Computed values

Formula, Symmetry, Case, experiment, Method, Remark, Result
YLu2ScO6, "P1, #1", -, -, optB88-vdW, doubtful, orientationally averaged effective hole mass (harmonic average) 1.628 m_e
MgHgTe2, "Pmn21, #31", -, -, HISS, doubtful, orientationally averaged effective hole mass (harmonic average) 0.192 m_e
AuCu3Zn4, "P4/mmm, #123", +4.5% shear strain between [100] and [001], -, PET-OMat-S (machine-learned potential), -, strain energy 5.517 meV/atom; shear stress τ 2.859 GPa
CdSnAsSb, "R3m, #160", on the lattice of ZnSnAsSb, -, r²SCAN, -, average distance from each atom to its closest neighbor 2.585 Å; mean Cd-site bond distance (CN = 4) 2.600 Å
MoPt, "P-6m2, #187", on the lattice of MoRu, -, r²SCAN, -, wavenumber of the lowest-lying optical phonon at the Brillouin zone centre (negative if imaginary) 160.4 1/cm; phonon-limited basal-plane resistivity at 300 K 8.414 uOhm cm; e-ph resistivity at 300 K (I ∥ c) 11.19 uOhm cm; electron-phonon coupling strength λ 0.584; electronic mean free path at T = 300 K 8.444 nm
SnSiO4, "Cmmm, #65", +2% biaxial strain in the (010) plane, -, r²SCAN, -, V/N 10.2 Å³/atom
BiFeO3, "R-3c, #167", -, -, revTPSS, doubtful: it includes the strain energy of another functional's geometry, enthalpy of formation -1.19 eV atom⁻¹
Hf2Sn, "I4/mmm, #139", -, -, r²SCAN, -, density ρ 12.20 g cm⁻³; average distance from each atom to its closest neighbor 3.035 Å; cell length a 3.658 Å; c-axis length 9.678 Å; mean Hf-site bond distance (CN = 14) 3.250 Å
MgHg2SSe2, "P3m1, #156", -, -, r²SCAN, -, density ρ 7.791 g cm⁻³; average distance from each atom to its closest neighbor 2.758 Å; cell length a 3.945 Å; c-axis length 9.732 Å; mean Hg-site bond distance (CN = 6) 2.841 Å
YHf2NbO8, I-4, on the lattice of ScHf2NbO8, -, TPSSh, -, theoretical direct band gap 4.656 eV
Mg3Ge2CN6, "C2/m, #12", -, -, TPSS, doubtful: it includes the strain energy of another functional's geometry, "E_mix (ref. MgCN2 and MgGeN2, both R-3m) 333.9 meV/atom"
ilmenite-type ZnSnO3, R-3, +2.4% uniaxial strain along [0001], -, GGA-PBEsol, -, strain energy 3.433 meV/atom; uniaxial tensile stress (negative in compression) 4.038 GPa
Ga2Al4P3Sb3, P3m1, on the lattice of Ga2Al4P3As3, -, HISS, -, theoretical direct band gap 0.801 eV
D019 Fe3Ga, P63/mmc, "+1.6% biaxial strain in the (10-10) plane, other dimensions held", unstrained Fe3Ga (Fm-3m): ordered moment = 2.5 μB (for Fe), r²SCAN, -, "near-Fermi-level density of states (DOS, window half-width ≈ 0.2 eV) 0.526 states/eV per atom; near-EF spin polarization -29.95 %; highest spin magnetic moment among all atomic sites 2.755 μ_B; strain energy 1.165 meV/atom; half-trace of the in-plane stress tensor (compression negative) 2.243 GPa"
BeHg3S4, P-43m, -, -, PET-OMat-S (machine-learned potential), -, V/N 23.1 Å³/atom
Pb4SnSTe4, "R-3m, #166", -1% biaxial strain in the (10-10) plane, -, GW (G0W0 from r²SCAN), -, theoretical bandgap energy 0.59 eV
Lu3GaAlN5, I4mm, -, -, HSE, -, electron effective mass 0.20 m_e
GdTeF, "P4/nmm, #129", -, -, SevenNet-l3i5+D3(BJ) (machine-learned potential), without LO-TO splitting, top zone-centre optical mode 233 1/cm
Ag4TiGeS6, "P1, #1", -, -, GGA-PBEsol, doubtful, orientationally averaged effective hole mass (harmonic average) 0.925 m_e
Ti2CoP, "Amm2, #38", -, -, vdW-DF-cx, -, enthalpy of formation -0.89 eV atom⁻¹
InSiS3, "P-31m, #162", -, -, BEEF-vdW, -, electron effective mass 0.25 m_e
Fr5HF4, "I4/m, #87", -, -, GGA-PBEsol, -, elastic-constant Debye temperature TD 127.8 K
NbAgIn2, "P4/mmm, #123", -, -, GGA-PBEsol, -, "near-Fermi-level density of states (DOS, window half-width ≈ 0.2 eV) 0.349 states/eV per atom; mean magnitude of the group velocity on the Fermi surface 4.899 10⁵ m/s; arithmetic mean of the Voigt and Reuss shear moduli 54.97 GPa; E_VRH 143.2 GPa; stiffness matrix element C11 176.0 GPa; stiffness matrix element C12 86.40 GPa"
TiMoSi, P4/nmm, -, -, optB88-vdW, -, V/N 15.7 Å³/atom
PdAuZn10, "C2/m, #12", -, -, HSE, without LO-TO splitting, top zone-centre optical mode 197 1/cm
NaSrAlH6, "F-43m, #216", +4.5% shear strain between [001] and [110], -, HSE, -, theoretical bandgap energy 3.62 eV
GaAl2N3, "I-4m2, #119", -1% biaxial strain in the (001) plane, -, GGA-PBEsol, -, lattice strain perpendicular to the (001) planes 1.097 %
CaAl2Te4, "P4/nbm, #125", -, -, r²SCAN, -, static dielectric constant κ 13.0
Pd5Sn7, "I4mm, #107", "-4.5% uniaxial strain along [100], other dimensions held", -, r²SCAN, -, wavenumber of the lowest-lying optical phonon at the Brillouin zone centre (negative if imaginary) 55.79 1/cm
WMoIrCo, "Pmmm, #47", "+2.4% biaxial strain in the (001) plane, other dimensions held", -, PET-OMat-S (machine-learned potential), without LO-TO splitting, top zone-centre optical mode 186 1/cm
Cd2OTe, "P3m1, #156", at 1 GPa, -, LDA, -, "near-Fermi-level density of states (DOS, window half-width ≈ 0.2 eV) 0.264 states/eV per atom; mean magnitude of the group velocity on the Fermi surface 3.817 10⁵ m/s"
B3P2Sb, "P-4m2, #115", -, -, r²SCANh, -, theoretical bandgap energy 0.85 eV